First-principles data

- Ta4MoS10, sheet, +3.2% biaxial strain in its plane: LDA calculated Eg 0.00 eV
- PbAlS2F in P4/mmm, +2.25% shear strain between [001] and [100]: PBE+D3 calculated Eg 0.27 eV
- alpha-beryllium bromide: PBE0@PBE calculated Eg 7.30 eV
- ScCsOS in Pmm2: PW91 calculated Eg 1.37 eV
- ordered W0.75Mo0.25O3 in I4mm, uniaxial [001] strain of +1.6%: HSE06@PBE calculated Eg 1.99 eV
- Mg2SSe in R3m: PBE+D3(BJ) calculated Eg 2.79 eV
- Cu2LiNaSe2 in P4mm, uniaxial [001] strain of +3%: PW91 calculated Eg 0.25 eV
- V2ZrCo2 in I4/mmm: PBEsol calculated Eg 0.00 eV
- HfTiO4 in P-421m: optB88-vdW calculated Eg 2.24 eV [experiment: HfTiO4 (orthorhombic, Pbcn): optical gap 3.42 eV (film, as deposited, indirect allowed transition, XPS Hf:Ti 0.48:0.52, optical absorption)]
- ordered In0.5Ga0.5S in P63mc: PBE0@PBE calculated Eg 2.48 eV
- CoMoSi4 in R-3m: LAK calculated Eg 0.00 eV
- AlSc4Y3N8 in Pm: PBE0 calculated Eg 2.00 eV
- BaCa2S3 in P-3m1, on the lattice of BaSr2S3: GLLB-SC calculated Eg 4.54 eV
- TaZrSe4, two-dimensional crystal: PBE calculated Eg 0.00 eV
- ordered AgCl0.5Br0.5 in P4/mmm: HSE06+D3(BJ) calculated Eg 1.38 eV
- Zr5HfN6 in P-6m2: r²SCAN calculated Eg 0.00 eV
- Mn2Cd4Se3Te3 in Pm: HSE06 calculated Eg 1.27 eV
- zincblende Si0.5Ge0.5 in F-43m, uniaxial [111] strain of +1%: GFN1-xTB (tight binding) calculated Eg 0.32 eV [experiment: Si0.5Ge0.5 (alloy, amorphous): optical gap 1.43 eV (film, hydrogenated a-Si,Ge:H, about 50 at.% Ge, magnetron sputtered, Tauc plot)]
- Zn2SnO4 (zinc orthostannate) in Pbam: PBE calculated Eg 1.11 eV
- HfSe2 (hafnium diselenide), two-dimensional crystal: HSE06 calculated Eg 1.34 eV
- spinel germanium nitride: LAK calculated Eg 2.76 eV
- hexagonal indium nitride, +0.75% (10-10) biaxial strain: PBEsol calculated Eg 0.00 eV [experiment: unstrained InN (wurtzite, P63mc): band gap 0.7 eV (298 K, approximate)]
- Sr2CaTa3O9 in P4/mmm: PW91 calculated Eg 0.00 eV
- BiSc3O6 in R3, uniaxial [0001] strain of +1%: HSE06 calculated Eg 4.24 eV
- ZnMgSSe in Pmm2, uniaxial [001] strain of +2%: GW (G0W0 from PBE) calculated Eg 3.05 eV
- BN (boron nitride) in P-6m2, uniaxial [11-20] strain of -1%: GFN1-xTB (tight binding) calculated Eg 4.00 eV [experiment: unstrained BN (P-6m2): optical gap 6.04 eV (deep-UV cryogenic micro-photoluminescence of the exciton)]
- InGa3As4 in P-43m: mBJ calculated Eg 0.84 eV [experiment: In0.25Ga0.75As (alloy, F-43m): band gap 1.18 eV (film, strained on GaAs, optical measurement)]
- Pb2GeSe3 in P-3m1, +3.6% shear strain between [0001] and [1-100]: r²SCAN (remark: doubtful: so small a gap may close between the k-points) calculated Eg 0.09 eV
- Ti2VS4Se2, sheet, on the lattice of Hf2VS4Se2: LDA calculated Eg 0.00 eV
- benitoite-type barium zirconium silicate: HSEsol calculated Eg 6.30 eV
- Cd3F2Br4 in I4/mmm, +2.4% (001) biaxial strain: PBEsol calculated Eg 1.61 eV
- HfCl4 (hafnium tetrachloride) in P2/c: r2SCAN+D3(BJ) calculated Eg 4.38 eV